Task: estimate the GGA-PBEsol result for Ba2HfZrO6 [P4/mmm].
Answer: lattice constant a 5.903 Å, c lattice constant 4.174 Å, density 7.312 g/cm^3 and mean nearest-neighbour (NN) spacing 2.259 Å

Task: estimate the PBEsol+D3 result for In2GaSe3 [C2/m].
Answer: direction-averaged hole mass m_h (harmonic mean) 0.234 mₑ

Q: What does LDA give for SrRu2As2 [I4/mmm] (-3% uniaxial strain along [100])?
A: The DOS within ~0.2 eV of E_F is 0.373 states/eV per atom, the E(ε) − E(0) is 8.095 meV/atom and the σ (uniaxial, tension positive) is -3.931 GPa.

Task: estimate the GGA-PBE result for GePb2 [I-4m2].
Answer: E_f 0.27 eV per atom

Q: What does vdW-DF give for BaPdNiAs2 [I-4m2] (+1% biaxial strain in the (110) plane)?
A: The DOS within ~0.2 eV of E_F is 0.779 states/eV per atom, the E(ε) − E(0) is 1.218 meV/atom and the ⟨σ_∥⟩ (tension positive) is 0.597 GPa.

Q: What does PW91 give for HfTiCN [P3m1]?
A: The DOS within ~0.2 eV of E_F is 0.393 states/eV per atom and the mean magnitude of the group velocity on the Fermi surface is 4.054 10⁵ m/s.

Q: What does MS2 give for SnO2 [C2221]?
A: The conduction-band effective mass is 0.46 mₑ.
Measurements on SnO2 (P42/mnm) find an electron mass of 0.3 m_e (density-of-states).

Q: What does GGA-PBEsol give for In2GaAlO6 [P-6m2]?
A: The computed electronic band gap is 1.51 eV.

Task: estimate the r²SCAN result for TaNbW2O8 [Cmm2].
Answer: mean atomic volume 11.5 Å³/atom

Task: estimate the r²SCAN result for HfZr3O8 [P-4m2] (+0.8% uniaxial strain along [110]).
Answer: computed electronic band gap 4.60 eV

Q: What does PBE+U give for Rb3Mn2F9 [P63/mmc]?
A: The computed band gap on the k-point mesh, which may exceed the true gap (0 if below 0.1 eV) is 0.10 eV.

Task: estimate the GGA-PBE result for a 2D slab of Pb2SSe.
Answer: mean in-plane stiffness (2D Young's modulus) 37.55 N/m

Task: estimate the GGA-PBE result for CsCl-type NiGa (-1% biaxial strain in the (110) plane).
Answer: DOS within ~0.2 eV of E_F 0.420 states/eV per atom and mean magnitude of the group velocity on the Fermi surface 7.382 10⁵ m/s

Q: What does MACE-MPA-0 (machine-learned potential) give for TiSi2O6 [C222] (+1.5% biaxial strain in the (001) plane, other dimensions held)?
A: The E(ε) − E(0) is 5.126 meV/atom and the ⟨σ_∥⟩ (tension positive) is 3.368 GPa.

Task: estimate the LDA result for Ag5NiSn2 [Pmm2].
Answer: maximum distance from Sn to its first-shell neighbors 3.012 Å

Q: What does GGA-PBEsol give for ZrTiO4 [Cmmm]?
A: The computed electronic band gap is 1.98 eV.
Experimentally, ZrTiO4 (alloy, Pbcn) has a band gap of 3.65 eV (diffuse reflectance at room temperature).

Task: estimate the LDA result for AgCrSe2 [R3m] (+1% biaxial strain in the (0001) plane) (remark: without LO-TO splitting).
Answer: top zone-centre optical mode 278 cm-1
In the lab, unstrained AgCrSe2 (R3m) shows a highest zone-centre phonon of 263.7 cm⁻¹ (single crystal, in the basal plane, 14 K, infrared reflectivity).

Task: estimate the PBE+D3(BJ) result for Hf2ZrSe6 [P-31m] (at 3 GPa) (remark: without LO-TO splitting).
Answer: top zone-centre optical mode 244 cm-1

Q: What does GGA-PBEsol give for ZnGeN2 [R3m] (at 5 GPa)?
A: The mean atomic volume is 11.2 Å³/atom.
In the lab, ZnGeN2 (Pna21) at ambient pressure shows a volume of 11.40 Å³/atom (diffraction).

Task: estimate the PET-MAD-S 1.6 (machine-learned potential) result for TiTaC2 [P6_3mc].
Answer: E_f -0.43 eV per atom

Q: What does GGA-PBEsol give for Zn2SiO4 [I-42d] (-1% biaxial strain in the (001) plane)?
A: The mean atomic volume is 11.1 Å³/atom.
In the lab, unstrained Zn2SiO4 (R-3) shows a volume of 12.46 Å³/atom (diffraction).

Task: estimate the rigid-ion Morse (force field) result for MgTiGeO5 [Amm2] (+1.5% biaxial strain in the (100) plane).
Answer: E(ε) − E(0) 5.576 meV/atom and ⟨σ_∥⟩ (tension positive) 5.178 GPa

Q: What does GGA-PBEsol give for polar orthorhombic ZrO2?
A: The static dielectric constant κ is 25.9.
Experiment gives ZrO2 (phase not stated) a static permittivity of 25 (gate dielectric).

Q: What does r²SCAN give for cubic perovskite YAlO3 [Pm-3m] (at 7.5 GPa)?
A: The conduction-band effective mass is 0.46 mₑ.